Relaxed structures from a DFT study of diamond (Fd-3m) with Sn on 3.12% of the C sites (5.5×10²¹ cm⁻³); periodic array of neutral dopants, at the undoped r2SCAN lattice

They can include metastable forms, forms that only their symmetry keeps from distorting, and reference structures, such as a clean host or a free molecule. Many lattices were held, and may come from another functional.

A doped cell (SnC31), relaxed in r2SCAN on the undoped crystal's lattice:
{"group": "I-43m", "cell": {"a": 7.119}, "sites": [["C", "6b", 0, 0, 0.5], ["C", "8c", 0.152, 0.152, 0.848], ["C", "24g", 0.005, 0.2566, 0.7434], ["C", "24g", 0.1205, 0.1205, 0.3768], ["Sn", "2a", 0, 0, 0]]}
